DFT results

## Ti3Pd2PtIn3 (P-62m)
HSE06 results
bulk modulus: 132 GPa

## dicobalt boride (I4/mcm)
MS-PBEl results
density of states within about 0.4 eV of the Fermi level: 0.638 states/eV per atom
spin polarisation near the Fermi level: -47.34 %
largest spin moment on one atom: 1.333 μB
measured: ordered moment 0.8 μB (tetragonal CuAl2-type, for Co)

## Ga5Al2Sb7 (P1), lead replacing gallium (PbGa) (site 1 of 3), 1 of 10 replaced
r²SCAN results
lattice constant a: 6.213 Å
lattice constant b: 7.587 Å
lattice constant c: 9.816 Å
mean distance from the doped site to its 4 nearest neighbours: 2.937 Å
change in volume per atom: 3.154 %

## Mg3SSe2 (Cc), (010) surface, 18.6 Å film
LDA results
calculated smallest direct gap: 2.606 eV